Calculations on LaRu2As2 (I4/mmm) with r²SCAN+rVV10 yield a magnetic moment per atom of 0.00 μ_B/atom.

With PBE, we obtain for trigonal VRh₃Ga₂ (P3̄m1, #164) a highest magnetic moment on any atom of 1.17 Bohr magnetons, a magnetization of 0.23 T, a Fermi-level spin polarization magnitude of 68 % and a FM stabilisation energy against the most favourable competing order of 15.1 meV per magnetic atom.

Calculations on orthorhombic La₃Pt₂Sn₃ (Cmcm, #63) with r2SCAN yield a mean atomic volume of 27.2 Å^3/atom.

Calculations on RbAlO2 (P41212) with PBE yield a crystallographic density Dx of 3.71 g cm⁻³ and an atomization energy per atom of 5.12 eV per atom.

Calculations on SrAuOBr (R3m) with PBE yield a crystallographic density Dx of 5.89 g cm⁻³ and an atomization energy per atom of 3.81 eV per atom.

With HSEsol, we obtain for tetragonal NaGaS₂ (I4̄2d, #122) a theoretical energy gap of 3.78 eV.

Calculations on orthorhombic MoO₂(OH)₂ (Cmc2₁, #36) with r²SCAN+D4 yield a mean atomic volume of 10.3 Å^3/atom.

With HSE06, we obtain for orthorhombic SnBr₂ (Pnma, #62) a theoretical energy gap of 3.14 eV. Measurements on it find a band gap of 3.4 eV (powder, 300 K, diffuse reflectance).

Calculations on pyrite-type OsTe₂ with PBE yield a magnetic moment per atom of 0.00 μ_B/atom.

With HSE06, we obtain for orthorhombic SrZnSbH (Pmn2₁, #31) a magnetic moment per atom of 0.00 μ_B/atom.

With r²SCAN+rVV10, we obtain for Cs3AuF6 (I4/m) a mean atomic volume of 21.8 Å^3/atom.

Calculations on trigonal Th₂GeH₃ (P3̄m1, #164) with r2SCAN yield a mean atomic volume of 16.1 Å^3/atom.

Calculations on cubic Sr₂CuFeO₆ (Fm3̄m, #225) with r²SCAN+U yield a highest magnetic moment on any atom of 3.15 Bohr magnetons, a magnetization of 0.00 T, a Fermi-level spin polarization magnitude of 0.0 % and a FM stabilisation energy against the most favourable competing order of -30 meV per magnetic atom.

With PBE, we obtain for Si (I-42d) (no spin) a formation energy of 0.33 eV per atom.

Calculations on monoclinic Li₄RhOsO₆ (C2/m, #12) with r2SCAN yield a mean atomic volume of 8.9 Å^3/atom.

Calculations on monoclinic Cs₅(O₂)F₅ (C2/m, #12) with HSE06+D3 yield a mean atomic volume of 26.4 Å^3/atom.